{"compound": "phenacite (Be₂SiO₄)", "lab value": "refractive index 1.65 (phenakite, at 589 nm), size of the birefringence 0.016 (phenakite, single crystal, at 589 nm)", "method": "DFT (r2SCAN)", "remark": "of the electrons alone, at long wavelengths", "optical refractive index": 1.66, "birefringence δ": 0.0144}
{"compound": "K2EuSiSe5", "space_group": "P21/c", "method": "rev-vdW-DF2", "E_f [eV per atom]": -1.12}
{"compound": "AlSc₂", "space_group": "P6₃/mmc", "lab value": "a = 4.888, c = 6.166 Å (Ni2In type, powder, X-ray diffraction)", "method": "optB86b-vdW", "cell length a [Å]": 4.867, "c-axis lattice parameter [Å]": 6.111}
{"compound": "HgIn2Se4", "space_group": "I-4", "lab value": "band gap 1.58 eV (experimental column of Table 2)", "method": "DFT-PBEsol", "computed lowest direct bandgap [eV]": 0.50}